DFT results

orthorhombic Sc2Se3 (No. 70), temperature: 300 by self-consistent phonons (a learned potential corrected by r2SCAN, on DFT's structure as the potential relaxed it when warm) -> lowest static frequency in the superlattice at 300 K by SCPH in a potential corrected to r2SCAN 36 cm⁻¹, static frequency of the softest mode that doubles the cell at 300 K by SCPH in a potential corrected to r2SCAN 36 cm⁻¹, static frequency of the lowest optical mode at Γ at 300 K by SCPH in a potential corrected to r2SCAN 60 cm⁻¹, anharmonicity σ at 300 K by SCPH in a potential corrected to r2SCAN 0.22, volume at 300 K by SCPH in a potential corrected to r2SCAN 24.53 Å³ per atom, vibrational free energy at 300 K by SCPH in a potential corrected to r2SCAN -22.6 meV per atom
cubic BaZn (No. 221), compare: mixture by BEEF-vdW against the same mixture -> energy in BEEF-vdW above the mixture of its competing phases -43 meV per atom
monoclinic MgTi5N6 (No. 12) by r2SCAN meta-GGA -> share of sunlight that a flat surface absorbs 38 %, transmittance of daylight through a film 200 nm thick 0.0 %, ratio of the second-greatest to the greatest of the three principal plasma energies 0.84
rhombohedral Li5Cu3Co2O10 (No. 166) by r2SCAN+U -> volume 8.3 Å³/atom
rhombohedral Ga2(CN2)3 (No. 167) by r2SCAN meta-GGA -> net magnetic moment 0.00 μB/atom
hexagonal NiCuSn2 (No. 194) by DFT (PBEsol) -> phonon-limited resistivity at 300 K 8.2 μΩ cm
cubic SrThO3 (No. 221) by HSE06 hybrid DFT -> calculated least direct gap 3.41 eV
rhombohedral HgGaAsS (No. 160) by r2SCAN meta-GGA -> formation energy -0.38 eV/atom
tetragonal Tl2HgBr4 (No. 123) by r2SCAN+rVV10 -> net magnetic moment 0.00 μB/atom
tetragonal LiGeBO4 (No. 82) by r2SCAN meta-GGA -> mean electron effective mass 0.60 m_e
tetragonal Na2Au (No. 139) by r2SCAN+rVV10 -> volume 22.8 Å³/atom; vs observed: Na2Au (I4/mcm): volume = 25.31 Å³/atom (diffraction)
rhombohedral LiTaTeO6 (No. 146) by r2SCAN meta-GGA -> calculated least direct gap 3.41 eV